{"compound": "HfWO2", "space_group": "P-6", "method": "DFT-PBE", "mean atomic volume [Å³/atom]": 12.0}
{"compound": "hcp Ru", "space_group": "P63/mmc", "lab value": "C13 = 168.2 GPa (hcp), C33 = 640.5 GPa (hexagonal, single crystal, 293 K, ultrasonic), C44 = 180.6 GPa (hexagonal, single crystal, 298 K), Poisson's ratio = 0.25 (hcp), longitudinal speed of sound = 6530 m/s (hcp, 293 K), transverse speed of sound = 3668 m/s (polycrystal, 293 K)", "method": "DFT (r2SCAN)", "elastic modulus C13 [GPa]": 188.3, "elastic modulus C33 [GPa]": 700.1, "elastic modulus C44 [GPa]": 201.0, "Poisson's ratio (Voigt–Reuss–Hill average)": 0.242, "longitudinal wave velocity of the polycrystalline aggregate [km/s]": 7.095, "transverse acoustic velocity vT in polycrystalline form [km/s]": 4.140}
{"compound": "LiTaTeO6", "space_group": "Imma", "method": "DFT (r2SCAN)", "density [g/cm^3]": 5.111, "nearest-neighbor distance averaged over all atoms [Å]": 1.990, "a [Å]": 7.210, "b lattice parameter [Å]": 7.241, "lattice parameter c [Å]": 10.24, "average nearest-neighbor distance at the 6-coordinate Ta site [Å]": 1.968}
{"compound": "Ag4BN2Cl", "space_group": "P4/mmm", "method": "PET-OMAD-S (machine-learned potential)", "frequency of the lowest Γ-point optical mode (negative values denote imaginary frequencies) [cm^-1]": 27.93}
{"compound": "ordered In₀.₅Al₀.₅Sb", "space_group": "I4̄2d", "system": "+3% biaxial strain in the (001) plane, other dimensions held", "method": "PET-MAD-S 1.6+D3(BJ) (machine-learned potential)", "frequency of the lowest Γ-point optical mode (negative values denote imaginary frequencies) [cm^-1]": 51.41}
{"compound": "1T-HfS₂", "system": "+1% biaxial strain in the (0001) plane", "lab value": "unstrained HfS2 (P-3m1): highest zone-centre phonon = 336 cm⁻¹ (single crystal, Raman scattering)", "method": "DFT (LDA)", "remark": "without LO-TO splitting", "maximum zone-center phonon frequency (no LO-TO splitting) [cm^-1]": 329}
{"compound": "NiAuSi₄", "space_group": "P4/mmm", "system": "at 1.5 GPa", "method": "DFT-PBE", "computed energy band gap [eV]": 0.00}
{"compound": "ZrSSe", "space_group": "P2/m", "method": "optB88-vdW", "mean atomic volume [Å³/atom]": 24.2}
{"compound": "wurtzite GaN", "space_group": "P6₃mc", "lab value": "highest zone-centre phonon = 692 cm⁻¹ (300 K, inelastic x-ray scattering)", "method": "DFT-PBE", "remark": "without LO-TO splitting", "maximum zone-center phonon frequency (no LO-TO splitting) [cm^-1]": 653}
{"compound": "CsLiNiF₆", "space_group": "F4̄3m", "method": "hybrid DFT (HSE06)", "computed Eg (direct) [eV]": 4.206}
{"compound": "ZnSe", "space_group": "P63/mmc", "method": "PBE+D3(BJ)", "energy difference ΔE with respect to the zincblende phase [meV atom⁻¹]": 248.7}
{"compound": "TiSiC₂", "space_group": "P6₃mc", "method": "DFT (r2SCAN)", "density [g/cm^3]": 3.544, "nearest-neighbor distance averaged over all atoms [Å]": 1.932, "a [Å]": 3.200, "lattice parameter c [Å]": 21.13, "average nearest-neighbor distance at the 4-coordinate Ti site [Å]": 2.012}
{"compound": "CoCuGe₂", "space_group": "Pmn2₁", "system": "+0.5% biaxial strain in the (100) plane", "method": "DFT-PBE", "electronic DOS in a window of about ±0.2 eV centered on the Fermi energy [states/eV per atom]": 0.400}
{"compound": "ScInNb₂S₄Se₄", "system": "freestanding sheet", "method": "DFT-PBE", "a [Å]": 7.147, "b lattice parameter [Å]": 13.11, "nearest-neighbor distance averaged over all atoms [Å]": 2.505, "geometric thickness (center to center of the outermost atoms) [Å]": 3.121, "distance from sulfur to the closest atom in its first coordination shell [Å]": 2.350, "longest S bond length in the first coordination shell [Å]": 2.731}
{"compound": "Cu3CrF7", "space_group": "C2/c", "method": "PBE+U", "mean atomic volume [Å³/atom]": 14.0}
{"compound": "Ni", "space_group": "Fm-3m", "system": "+0.75% biaxial strain in the (001) plane", "lab value": "unstrained Ni (Fm-3m): saturation moment per atom = 0.6 μB (bulk)", "method": "WC", "net spin moment [μB per atom]": 0.65}
{"compound": "TiGe", "space_group": "F4̄3m", "method": "RPBE", "mean atomic volume [Å³/atom]": 26.2}
{"compound": "Fe₃CoPt₄Ag₄", "space_group": "Pmm2", "system": "on the lattice of Fe3CoPt4Ni4", "method": "DFT-PBE", "nearest-neighbor distance averaged over all atoms [Å]": 2.588, "average nearest-neighbor distance at the 12-coordinate Ag site [Å]": 2.648}
{"compound": "InGa₃As₂Sb₂", "space_group": "Cmm2", "system": "+1% biaxial strain in the (001) plane", "method": "B3LYP", "computed Eg (direct) [eV]": 0.661}
{"compound": "ordered Ge₀.₇₅Si₀.₂₅O₂", "space_group": "R3̄", "system": "+2.4% biaxial strain in the (0001) plane", "method": "GW (G0W0 from PBE)", "computed energy band gap [eV]": 2.67}
{"compound": "ordered ZrS₀.₅Se₁.₅", "space_group": "C2", "method": "LAK", "me* [m_0]": 0.97}
{"compound": "L12 Pd3Mn", "space_group": "Pm-3m", "lab value": "Pd3Mn (I4/mmm): volume = 14.83 Å³/atom (diffraction)", "method": "DFT (r2SCAN)", "mean atomic volume [Å³/atom]": 14.9}
{"compound": "MgSc2C2", "space_group": "P-6m2", "system": "+0.5% biaxial strain in the (0001) plane", "method": "DFT-PBE", "frequency of the lowest Γ-point optical mode (negative values denote imaginary frequencies) [cm^-1]": 100.8}
{"compound": "ZnAl₂S₄", "system": "freestanding sheet", "method": "SCAN", "EA [eV]": 3.35}
{"compound": "RhCo2Ni", "space_group": "P3m1", "method": "MACE-MPA-0 (machine-learned potential)", "elastic modulus C44 [GPa]": 77.45, "Poisson's ratio (Voigt–Reuss–Hill average)": 0.300, "longitudinal wave velocity of the polycrystalline aggregate [km/s]": 5.955, "transverse acoustic velocity vT in polycrystalline form [km/s]": 3.180, "θD from elastic constants [K]": 462.1}
{"compound": "HfTi2ZrO8", "space_group": "Pmm2", "method": "DFT-PBEsol", "me* [m_0]": 0.72}
{"compound": "LaYAl₂O₆", "space_group": "P4/mmm", "method": "DFT-PBEsol", "computed energy band gap [eV]": 3.08}
{"compound": "ordered In₀.₅Ga₀.₅P", "space_group": "P3m1", "system": "+4.5% shear strain between [11-20] and [1-100]", "lab value": "unstrained In0.5Ga0.5P (alloy, F-43m): highest zone-centre phonon = 372 cm⁻¹ (infrared transmission)", "method": "DFT-PBEsol", "remark": "without LO-TO splitting", "maximum zone-center phonon frequency (no LO-TO splitting) [cm^-1]": 352}
{"compound": "TaWC₂", "space_group": "P4/mmm", "method": "DFT (r2SCAN)", "electronic DOS in a window of about ±0.2 eV centered on the Fermi energy [states/eV per atom]": 0.387, "mean Fermi speed [10⁵ m/s]": 8.600}
{"compound": "InGaBiCl", "space_group": "P3m1", "system": "on the lattice of InGaSbCl", "method": "DFT (LDA)", "electronic DOS in a window of about ±0.2 eV centered on the Fermi energy [states/eV per atom]": 0.327}
{"compound": "B11 TiAg", "space_group": "P4/nmm", "method": "DFT-PBEsol", "remark": "doubtful", "mean Fermi speed [10⁵ m/s]": 3.611}
{"compound": "Ga₄N", "space_group": "Pm3̄m", "system": "on the lattice of Ni4N", "method": "DFT-PBE", "electronic DOS in a window of about ±0.2 eV centered on the Fermi energy [states/eV per atom]": 0.308}